First-principles data

Crystal  Symmetry  System  Theory  Remark  Result  experiment
LiSbS$_{2}$  Pmmm  -  LDA  -  mean density of states in a window of roughly ±0.2 eV centred on E$_{F}$ 0.461 states/eV per atom; Fermi-surface average of v$_{F}$ 4.760 10⁵ m/s  -
TaW2MoN4  P3m1  -  PET-OMAD-S (machine-learned potential)  -  heat of formation -0.39 eV/atom  -
Ta$_{3}$WC$_{2}$  P$\bar{3}$m1  P$\bar{3}$m1 ordered phase, 12% dissimilar pairs  r²SCAN  -  mean density of states in a window of roughly ±0.4 eV centred on E$_{F}$ 0.299 states/eV per atom; total energy with respect to the P3m1-ordered phase 8.851 meV atom⁻¹  -
zirconium silicate (ZrSiO$_{4}$)  P2$_{1}$  -  SevenNet-l3i5 (machine-learned potential)  -  volume 10.3 Å3/atom  ZrSiO4 (I41/amd): volume 10.90 Å³/atom (diffraction)
cubic perovskite cesium cadmium fluoride  Pm$\bar{3}$m  -  LDA  doubtful  directionally averaged hole effective mass (harmonic mean) 0.974 m₀  -
ordered Al$_{0.5}$In$_{1.5}$O$_{3}$  R3  -  SevenNet-l3i5 (machine-learned potential)  without LO-TO splitting  highest optical phonon frequency at Γ 614 cm⁻¹  -
Sn2GeSi3N8  C2  +0.8% biaxial strain in the (001) plane  GGA-PBE  -  volume 11.9 Å3/atom  -
MoZrN$_{2}$  P$\bar{6}$m2  -  PET-OMAD-S (machine-learned potential)  -  Voigt–Reuss–Hill shear modulus 119.5 GPa; polycrystalline Young's modulus (Hill) 313.3 GPa; single-crystal elastic constant C11 421.3 GPa; single-crystal elastic constant C12 195.1 GPa; single-crystal elastic constant C13 207.4 GPa; single-crystal elastic constant C33 429.3 GPa  -
InAl2P3  P3m1  at 4 GPa  GW (G₀W₀@LDA)  -  theoretical lowest direct band-gap energy E$_{dir}$ 2.628 eV  -
LiAgCuS$_{2}$  C2/m  -  GGA-PBE  -  mean density of states in a window of roughly ±0.2 eV centred on E$_{F}$ 0.323 states/eV per atom  -
LaYGeI2  -  sheet, -1.5% biaxial strain in its plane  PW91+SOC  doubtful  conduction band minimum below the vacuum level 4.57 eV  -
Fe2Co2Ni  R3m  -1.5% uniaxial strain along [11-20]  GGA-PBEsol  -  volume 10.7 Å3/atom  -
Pt2Cu3Al5  P4/mmm  +1.5% biaxial strain in the (001) plane  GGA-PBE  -  mean biaxial stress (tension positive) 1.233 GPa  -
CaCH$_{2}$O$_{3}$Cl  C2/m  (001) biaxial strain, ε = -1.5%  r²SCAN  doubtful  directionally averaged hole effective mass (harmonic mean) 2.665 m₀  -
trigonal selenium  -  -  PBE+D3(BJ)  -  cell parameter a 4.041 angstrom; lattice parameter c 5.134 angstrom; theoretical density 5.417 g/cc; ⟨d$_{NN}$⟩ 2.445 angstrom; minimum first-shell distance around Se 2.445 angstrom; d$_{max}$ from Se to its first coordination shell 2.445 angstrom  a = 4.366, c = 4.954 Å (gray hexagonal), density 4.8 g/cm³ (grey, 298 K)
ScInGaAlS$_{6}$  R3  (11$\bar{2}$0) biaxial strain, ε$_{∥}$ = -1.5%, ε$_{⊥}$ = 0  optB88-vdW  -  theoretical bandgap energy 1.58 eV  -